[DFT-PBEsol] FeSe (iron selenide) (P63/mmc, No. 194): volume = 15 Å³/atom [lab value: volume 17.02 Å³/atom (diffraction)]
[DFT-PBE] cubic Laves phase ZrW2, (001) biaxial strain, ε = +0.75%: volume = 19 Å³/atom [lab value: unstrained ZrW2 (Fd-3m): volume 18.51 Å³/atom (diffraction)]
[PBE+U] MnNi2B2O6 (Pnnm): largest atomic spin magnetic moment = 4.620 μ_B
[DFT (LDA)] Mo2SSe3, sheet, biaxially strained in plane by +0.8% (remark: doubtful): ionisation energy = 6.0 eV
[DFT-PBEsol] InAlAs2 (P3m1, No. 156): volume = 25 Å³/atom
[HSE06@PBE] SnGeSi2O8 (Pm), +2% biaxial strain in the (001) plane: calculated band gap = 4.0 eV
[DFT-PBEsol] Hf2ZrTiO8 (C222, No. 21): unit-cell parameter a = 5.557 Å, cell parameter along the b axis = 10.35 Å, unit-cell edge length c = 5.566 Å, density ρ = 6.477 g cm⁻³, average nearest-neighbor distance ⟨d_NN⟩ = 2.003 Å
[DFT-PBE] Ba2ZrPbO6 (P4/mmm, No. 123), uniaxial strain ε = +3% along [001]: calculated smallest direct gap = 0.657 eV
[PET-MAD-S 1.6 (machine-learned potential)] BaSrTi2O6 (BST50) (R3m, No. 160): volume = 12 Å³/atom
[revPBE] MoSiC2 (P63mc) (remark: doubtful: it includes the strain energy of another functional's geometry): formation enthalpy = 0.3 eV atom⁻¹
[DFT-PBE] CoNi2Cu (Cmmm, No. 65): unit-cell parameter a = 5.050 Å, cell parameter along the b axis = 7.066 Å, unit-cell edge length c = 2.498 Å, density ρ = 8.935 g cm⁻³, average nearest-neighbor distance ⟨d_NN⟩ = 2.498 Å
[WC] Co2Si (dicobalt silicide) (Pnma, No. 62), FM state: calculated band gap = 0.0 eV [lab value: Co2Si (Pnma): band gap 0 eV (metallic, no gap)]
[hybrid DFT (HSE06)] cubic lead titanate, relaxed from Pmmm: calculated smallest direct gap = 2.731 eV
[DFT-PBE] wurtzite cadmium oxide (P63mc, No. 186), (11-20) biaxial strain, ε = +2% (remark: without LO-TO splitting): highest optical phonon frequency at Γ = 430 cm^-1 [lab value: unstrained CdO (rocksalt, Fm-3m): highest zone-centre phonon 262 cm⁻¹ (infrared measurements)]
[PBE+D3(BJ)] 1T-hafnium diselenide (P-3m1, No. 164), uniaxial strain ε = +0.8% along [11-20]: total (electronic + ionic) dielectric constant = 42 [lab value: unstrained HfSe2 (P-3m1): static permittivity 38.2 (in the basal plane, infrared reflectivity)]
[DFT (r2SCAN)] 1T-platinum diselenide (remark: doubtful): average v_F = 4.650 10⁵ m/s